{"formula": "MnCo2Al3", "sg": "P4/mmm", "xc": "HSE06 hybrid DFT", "density of states within about 0.2 eV of the Fermi level [states/eV per atom]": 0.252, "spin polarisation near the Fermi level [%]": -36.43, "largest spin moment on one atom [μB]": 3.513}
{"formula": "rhombohedral La2RuZn3", "sg": "R-3m", "xc": "SCAN+rVV10", "remark": "doubtful: it includes the strain energy of another functional's geometry", "formation energy [eV/atom]": -0.32}
{"formula": "hexagonal RbGaGe", "sg": "P63/mmc", "xc": "DFT (PBEsol)", "shear modulus (Hill average) [GPa]": 22.86, "Young's modulus (Hill average) [GPa]": 55.18, "elastic constant C11 [GPa]": 96.97, "elastic constant C12 [GPa]": 24.82, "elastic constant C13 [GPa]": 4.87, "elastic constant C33 [GPa]": 45.73}
{"formula": "rhombohedral RbAu3Si", "sg": "R3m", "case": "biaxial ε_∥ = +1%, (11-20) plane", "xc": "HISS", "volume [Å³/atom]": 23.7}
{"formula": "AlB2-type HfB2", "sg": "P6/mmm", "case": "-1.5% uniaxial strain along [11-20]", "xc": "PET-OMAD-S (machine-learned potential)", "volume [Å³/atom]": 9.7, "measured": "unstrained HfB2 (P6/mmm): volume = 9.90 Å³/atom (diffraction)"}
{"formula": "tetragonal Ta2RuNiSn2", "sg": "I-42d", "xc": "DFT-LDA", "computed smallest direct gap [eV]": 0.604}
{"formula": "delta-Ni2Al3", "sg": "P-3m1", "xc": "WC", "density of states within about 0.4 eV of the Fermi level [states/eV per atom]": 0.283}
{"formula": "rhombohedral TiNiSi4", "sg": "R-3m", "xc": "HSE06 hybrid DFT", "computed band gap [eV]": 0.00}
{"formula": "cubic Ca2BrF3", "sg": "Pn-3m", "xc": "PET-MAD-S 1.6 (machine-learned potential)", "highest zone-centre vibration of the computed cell [cm⁻¹]": 383.2}
{"formula": "rhombohedral LiYSeTe", "sg": "R3m", "xc": "DFT-LDA", "computed smallest direct gap [eV]": 2.121}
{"formula": "tetragonal KAlS2", "sg": "I-4m2", "xc": "DFT (PBEsol)", "elastic constant C13 [GPa]": 21.78, "elastic constant C33 [GPa]": 74.13, "elastic constant C44 [GPa]": 20.86, "Poisson's ratio (Hill average)": 0.271, "longitudinal speed of sound in a polycrystal [km/s]": 5.559, "transverse speed of sound in a polycrystal [km/s]": 3.116}
{"formula": "monoclinic Cu2CrAlO4", "sg": "C2/m", "xc": "DFT (PBEsol)", "volume [Å³/atom]": 10.2}
{"formula": "tetragonal Sc4RuCo", "sg": "I422", "xc": "r2SCAN meta-GGA", "volume [Å³/atom]": 19.2}
{"formula": "Tl2NiBr5", "sg": "I4mm", "xc": "HSE06 hybrid DFT", "mean electron effective mass [m_e]": 0.92}
{"formula": "hexagonal Au3Pd2In", "sg": "P-6m2", "xc": "DFT (PBEsol)", "lowest optical phonon at the zone centre (negative if imaginary) [cm⁻¹]": 36.96}
{"formula": "monoclinic Mg2Nb2IBr7", "sg": "Cm", "xc": "r2SCAN meta-GGA", "remark": "doubtful: it includes the strain energy of another functional's geometry", "formation energy [eV/atom]": -1.24}
{"formula": "tetragonal Mg2AgInSe4", "sg": "I-42m", "case": "pressurized to 4 GPa", "xc": "r2SCAN meta-GGA", "computed smallest direct gap [eV]": 1.902}
{"formula": "Cd5S2Se3", "sg": "R3m", "case": "+0.5% biaxial strain in the (0001) plane", "xc": "DFT (PBEsol)", "computed band gap [eV]": 0.53}
{"formula": "rhombohedral Cd2Zn3S2Se3", "sg": "R3m", "case": "biaxial ε_∥ = -2%, (11-20) plane", "xc": "r2SCAN meta-GGA", "volume [Å³/atom]": 23.2}
{"formula": "orthorhombic Mg3CdTe2S2", "sg": "Cmm2", "xc": "DFT (PBEsol)", "mean electron effective mass [m_e]": 0.20}
{"formula": "trigonal Cs3NaMoWO8", "sg": "P3m1", "case": "(0001) plane strained biaxially by +1%, remaining dimensions unchanged", "xc": "vdW-DF3-opt1", "computed smallest direct gap [eV]": 4.621}
{"formula": "chalcopyrite silver aluminum diselenide", "sg": "I-42d", "case": "+1% uniaxial deformation along [100]", "xc": "r2SCAN meta-GGA", "remark": "without LO-TO splitting", "highest zone-center phonon frequency [cm-1]": 361}
{"formula": "Ga3Al2P3As2", "sg": "Imm2", "xc": "DFT (PBEsol)", "lowest optical phonon at the zone centre (negative if imaginary) [cm⁻¹]": 63.99}
{"formula": "orthorhombic GaBiSe4", "sg": "Cmmm", "xc": "SevenNet-l3i5 (machine-learned potential)", "volume [Å³/atom]": 28.0}
{"formula": "tetragonal SrYAl4", "sg": "I-4m2", "xc": "WC", "density of states within about 0.2 eV of the Fermi level [states/eV per atom]": 0.656}
{"formula": "orthorhombic VWMo2Si8", "sg": "Pmmm", "xc": "HSE06 hybrid DFT", "volume [Å³/atom]": 13.1}
{"formula": "tetragonal PbHg2MgTe4", "sg": "I-4", "xc": "HSE06 hybrid DFT", "computed band gap [eV]": 1.32}
{"formula": "rhombohedral LuScB2O6", "sg": "R-3", "case": "-1% uniaxial deformation along [0001]", "xc": "DFT (PBEsol)", "computed smallest direct gap [eV]": 4.501}
{"formula": "trigonal Mo3TiC2Sn2", "sg": "P3m1", "xc": "DFT (PBEsol)", "phonon-limited resistivity at 300 K [μΩ cm]": 30.9}
{"formula": "rhombohedral ordered Cs0.5K0.5H", "sg": "R3m", "xc": "optB88-vdW", "volume [Å³/atom]": 26.8}
{"formula": "cubic Fe2GaV", "sg": "Fm-3m", "case": "biaxial ε_∥ = -2.25%, (001) plane", "xc": "DFT-LDA", "density of states within about 0.2 eV of the Fermi level [states/eV per atom]": 0.236, "mean Fermi velocity [10⁵ m/s]": 2.080, "energy relative to the unstrained cell [meV/atom]": 16.40, "mean in-plane stress, positive in tension [GPa]": -10.65}
{"formula": "monoclinic ordered LaI0.5Br2.5", "sg": "Cm", "xc": "r²SCAN+D3(BJ)", "mean electron effective mass [m_e]": 1.77}